DFT results

* Y3GaO6 (space group Cmc2_1), biaxially strained by +2% in the (001) plane: LMBJ average electron effective mass 0.63 m0
* YSc2GaC (space group P4/mmm), on the lattice of YSc2AlC: LDA DOS near EF (about ±0.2 eV) 0.287 states/eV per atom
* MnFe5CoGe (space group Pm): r²SCAN (remark: doubtful) mean atomic volume 12.0 A^3/atom
* Hf3PtS8 (space group P-3m1): HSE06+D3 calculated band gap Eg 1.61 eV
* Al5GaP5As (space group Pmm2), +6.75% shear deformation between [001] and [010]: LDA mh* (harmonic average over directions) 0.304 m0
* Mn2CoGe (space group F-43m), at 8 GPa: r²SCAN (remark: doubtful) total magnetic moment per atom 0.75 μB per atom [experiment: Mn2CoGe (F-43m) at ambient pressure: saturation moment per atom = 0.7475 μB (polycrystal, 5 K, SQUID)]
* Ir3Pb7 (space group Im-3m), lattice parameters set to Ir3Sn7 values: r²SCAN DOS near EF (about ±0.4 eV) 0.422 states/eV per atom
* ZrFe2Sn (space group Fm-3m), lattice parameters set to ZrRu2Sn values: MS-B86bl total magnetic moment per atom 0.98 μB per atom